[r2SCAN] Re-Ga compound ReGa4 in Im-3m: volumetric mass density = 8.11 g/cm³, formation energy ΔEcp relative to the most competing phases = -68 meV per atom, cohesive energy (E_coh) = 3.92 eV/atom, total DOS at the Fermi energy = 0.36 per eV per atom
[r2SCAN+U, with Eu²⁺ and U = 5 eV] sodium europium chloride (NaEuCl3) in Cmcm: position of the lowest unoccupied 4f level (r2SCAN+U) = 12.1 eV, energy position of the topmost occupied 4f state from r²SCAN+U = 1.7 eV
[r2SCAN] Au2PdSn in Pmmn: volumetric mass density = 14.44 g/cm³, cohesive energy (E_coh) = 3.74 eV/atom, total DOS at the Fermi energy = 0.35 per eV per atom
[r2SCAN] Ba3(CN2)2Te in P-3m1: volumetric mass density = 4.14 g/cm³, formation energy ΔEcp relative to the most competing phases = 48 meV per atom, cohesive energy (E_coh) = 5.40 eV/atom
[r2SCAN+U] lithium titanium chloride (LiTi2Cl6) in C2/m: formation energy = -1.94 eV/atom
[r2SCAN] (10-10)-oriented MgZn2-type ZrTc2 surface: specific surface energy = 2.56 J/m²
[r2SCAN+rVV10] erniggliite (Tl2SnAs2S6): formation energy = -0.40 eV/atom
[r2SCAN] Fe-Rh-Ir-Al compound Fe2RhIrAl in I4mm: volumetric mass density = 10.96 g/cm³, cohesive energy (E_coh) = 5.64 eV/atom, total DOS at the Fermi energy = 0.328 per eV per atom
[PBE] LaNi2Ge2 in I4/mmm: V/N = 17.6 Å^3/atom
[HSE06] indium gallium nitride (InGa3N4) in Pmn21: V/N = 12.3 Å^3/atom
[r2SCANh] Cu2In2SiS6 in Cc: V/N = 20.8 Å^3/atom
[DD-RSH-CAM with spin-orbit coupling] K2Be3SiAs4 in Cm: theoretical Eg = 0.75 eV
[PBE] calcium germanide (Ca9Ge) in Cmcm: V/N = 38.8 Å^3/atom
[r2SCAN] HfCo6BP3 in P-6m2: volumetric mass density = 8.95 g/cm³, cohesive energy (E_coh) = 5.19 eV/atom, total DOS at the Fermi energy = 0.28 per eV per atom
[r2SCAN+U] rubidium vanadium fluoride (RbVF3) in P63/mmc: V/N = 16.5 Å^3/atom; vs observed: RbVF3 (Pm-3m): volume = 14.63 Å³/atom (diffraction)
[G0W0@r2SCAN] Lu2H2TeSe in P3m1, start: r²SCAN: lowest direct r2SCAN+G0W0 bandgap = 2.60 eV, minimum direct gap minus fundamental gap from G0W0 on top of r2SCAN = 0.00 eV
[r2SCAN+rVV10] Cd(OH)2·4H2O in P1: formation energy = -1.06 eV/atom
[r2SCAN+rVV10] TlSbSe2 in P-1: volumetric mass density = 6.99 g/cm³, formation energy ΔEcp relative to the most competing phases = 7 meV per atom, cohesive energy (E_coh) = 3.02 eV/atom
[r2SCAN] barium hafnium niobium oxide (Ba2HfNbO6) in Fm-3m: formation energy = -3.35 eV/atom
[r2SCAN+rVV10] strontium nickel oxide (SrNi3O6) in R3: largest atomic magnetic moment = 1.39 μB, Js = 0.00 T, FM stabilisation energy against the most favourable competing order = -24 meV per magnetic atom
[r2SCAN] Nb-Be compound NbBe3 in R-3m: V/N = 10.5 Å^3/atom
[r2SCAN] Th-Pa-Rh compound Th4Pa3Rh3 in P63mc: shear modulus = 26.9 GPa, elastic modulus (E) = 73.4 GPa
[r2SCAN] Nb-Ni-Al compound NbNi6Al in Pmm2: formation energy = -0.31 eV/atom
[PBE] Rh-Ga compound Rh2Ga in P-62m: V/N = 14.7 Å^3/atom